TiMo5 [P4/mmm], -2% uniaxial strain along [100] | DFT (PBE) | volume: 15.7 Å³ per atom
TaReS2Se2 [P-6m2] | rev-vdW-DF2 | volume: 19.9 Å³ per atom
In3AsSb2 [Imm2], +1.5% biaxial strain in the (001) plane | DFT (PBEsol) | volume: 32.8 Å³ per atom
MgZnO2 [P3m1], P3m1 order with 50% unlike pairs | optB88-vdW | volume: 12.2 Å³ per atom
Cs2PbZnBr6 [Pmm2] | DFT-LDA | volume: 33.6 Å³ per atom
Cs2PdAs2 [Cmcm] | r2SCAN meta-GGA | volume: 34.5 Å³ per atom
SiGe [P3m1], +1.2% biaxial strain in the (0001) plane | LAK | volume: 22.6 Å³ per atom
Li2AsPS6 [Cm] | r2SCAN meta-GGA | volume: 21.5 Å³ per atom
HfSnSi2O8 [Immm] | RPBE | volume: 10.6 Å³ per atom
AlN [F-43m] | r²SCAN+D3(BJ) | volume: 10.4 Å³ per atom [measured: AlN (P63mc): volume 10.43 Å³/atom (diffraction)]
Pb2GaSbO6 [P4/mmm], -1% biaxial strain in the (100) plane | DFT (PBEsol) | volume: 12.3 Å³ per atom
TaAl5 [R-3c], +0.75% uniaxial strain along [0001] | DFT (PBEsol) | volume: 16.0 Å³ per atom